Mg6RhAg (space group I4/mmm) by DFT (PBEsol) => mean atomic volume 19.0 Å3/atom
TaTi3C2Si2 (space group Pmm2) by SevenNet-l3i5 (machine-learned potential) => lowest zone-center optical phonon frequency (negative if imaginary) 70.31 1/cm
ordered K0.5Rb0.5AlSe2 (space group Pm) by DFT (r2SCAN) => hole effective mass m_h* harmonically averaged over directions 2.067 m0
Ba2MgBi2 (space group Cmc21) by PET-MAD-S 1.6 (machine-learned potential) (remark: without LO-TO splitting) => highest-frequency Γ mode without LO–TO splitting 207 1/cm
ZnY2Sc (space group P4/mmm) by PET-MAD-S 1.6 (machine-learned potential) => heat of formation -0.16 eV per atom
SrAgPd2Ga (space group I-4m2) by DFT (r2SCAN) => density of states within about 0.2 eV of the Fermi energy 0.375 states/eV per atom, direction-averaged ω_p 4.050 eV, basal-plane Drude plasma energy ħω_p 4.674 eV, direction-averaged ρλ 19.07 10⁻¹⁶ Ω m², in-plane ρλ product 14.76 10⁻¹⁶ Ω m²
KLiS (space group P-6m2) by PET-MAD-S 1.6+D3(BJ) (machine-learned potential) => mean atomic volume 22.4 Å3/atom
Au2AgZn (space group P4/mmm), at 16 GPa by WC => mean atomic volume 14.9 Å3/atom
ordered Mg0.25Cd0.75S0.25Te0.75 (space group R3m) by DFT (PBEsol) => hole effective mass m_h* harmonically averaged over directions 0.190 m0, modulus of rigidity (Hill average) 13.60 GPa, Young's modulus E in the Hill approximation 36.89 GPa, c11 64.74 GPa, c12 32.69 GPa
1T-SnSe2 by PET-MAD-S 1.6+D3(BJ) (machine-learned potential) => direction-averaged lattice contribution to the thermal conductivity at 300 K 5.491 W m⁻¹ K⁻¹, lattice thermal conductivity κ_⊥ (normal to c) at 300 K 7.648 W m⁻¹ K⁻¹, phonon thermal conductivity along the c-axis at 300 K 1.177 W m⁻¹ K⁻¹, direction-averaged lattice contribution to the thermal conductivity at 300 K with every element isotopically pure 5.583 W m⁻¹ K⁻¹; vs measured: thermal conductivity 6.9 W/(m K) (single crystal, in the basal plane, 300 K, laser flash), thermal conductivity 0.9 W/(m K) (single crystal, along c, 300 K, laser flash)
R-Nb2O5, -3% uniaxial strain along [001] by DFT (PBEsol) => calculated lowest direct band-gap energy E_dir 2.534 eV; vs measured: unstrained Nb2O5 (orthorhombic, Pbam): band gap 3.5 eV
Ta2Mo (space group P-3m1) by rev-vdW-DF2 (remark: doubtful: it includes the strain energy of another functional's geometry) => heat of formation -0.11 eV per atom
InAlPBi (space group P-4m2) by DFT (PBEsol) => bulk modulus B_0 53 GPa
InGa4AlSb6 (space group P3m1) by vdW-DF2 => mean atomic volume 34.0 Å3/atom
BeHg3S4 (space group P-43m) by PET-MAD-S 1.6 (machine-learned potential) => aggregate compressional wave velocity V_P 3.737 km/s, aggregate shear-wave velocity V_S 1.848 km/s, Θ_D (elastic) 218.6 K
CaHe2SnF6 (space group Fm-3m) by PET-MAD-S 1.6 (machine-learned potential) => modulus of rigidity (Hill average) 21.64 GPa, Young's modulus E in the Hill approximation 57.38 GPa, c11 142.8 GPa, c12 10.99 GPa, c44 7.89 GPa, ν_VRH 0.326
AlB2 (space group P6/mmm) by DFT-LDA (remark: doubtful) => c44 63.00 GPa
YInF6 (space group Fm-3m) by DFT (PBEsol) => electron effective mass 0.66 m0
YSc2GaN4 (space group Cmmm), -2.4% biaxial strain in the (001) plane, other dimensions held by r2SCANh => calculated lowest direct band-gap energy E_dir 1.379 eV
Al2SSeTe (space group Cm) by DFT (r2SCAN) => heat of formation -0.89 eV per atom
YTl2BiSe3S (space group Pm) by DFT-LDA => calculated energy band gap 0.44 eV
MgVI4 (space group R-3m), +1.2% uniaxial strain along [11-20] by r2SCAN+D3(BJ) (remark: without LO-TO splitting) => highest-frequency Γ mode without LO–TO splitting 281 1/cm
Sr2TiGeO6 (space group Fm-3m) by DFT (r2SCAN) => lowest zone-center optical phonon frequency (negative if imaginary) 81.68 1/cm, direction-averaged lattice contribution to the thermal conductivity at 300 K 9.647 W m⁻¹ K⁻¹, direction-averaged lattice contribution to the thermal conductivity at 300 K with every element isotopically pure 9.721 W m⁻¹ K⁻¹
Al2SiTe (space group I-42d), +1.5% shear strain between [001] and [100] by TM => E(ε) − E(0) 0.685 meV/atom, shear stress 0.566 GPa